First-principles data

compound & symmetry & system & functional & remark & result & experiment \\
\hline
YScTa2O8 & P2 & W substituting for Ta (W_Ta) (site 1 of 2), 1 out of 4 & DFT-LDA & - & total spin moment per cell 1 μ_B; largest local spin magnetic moment μ_spin 0.587 μ_B & - \\
YNbO4 & Imm2 & - & PET-OMat-S (machine-learned potential) & - & average volume per atom 22.5 Å3/atom & YNbO4 (C2/c): volume 12.22 Å³/atom (diffraction) \\
BiSb3Se3Te3 & Cm & 2D sheet, number of layers: 1 & vdW-DF & doubtful & electron affinity 4.65 eV & - \\
SnGe7 & Cm & - & DFT (PBEsol) & - & unit cell dimension a 15.16 Å; lattice parameter b 4.094 Å; lattice parameter c 7.096 Å & - \\
sperrylite (PtAs2) & - & - & PET-OMat-S (machine-learned potential) & - & Hill shear modulus 77.78 GPa; Young's modulus (Voigt–Reuss–Hill average) 196.8 GPa; c11 276.4 GPa; c12 70.97 GPa; c44 64.49 GPa; Poisson's ratio (Voigt–Reuss–Hill average) 0.265 & - \\
Rb2ClI & P4/mmm & - & revPBE+D3(BJ) & - & average volume per atom 36.6 Å3/atom & - \\
TiBiRu2O6 & R3 & - & DFT (PBE) & - & largest local spin magnetic moment μ_spin 0.390 μ_B & - \\
LaYO3 & P1 & neutral O vacancy (V_O) (site 1 of 9), 30-atom supercell & DFT (PBE) & - & mean radial shift ⟨Δr⟩ of the defect's first neighbours (negative if inward) 0.119 Å; largest host-atom relaxation distance 0.206 Å & - \\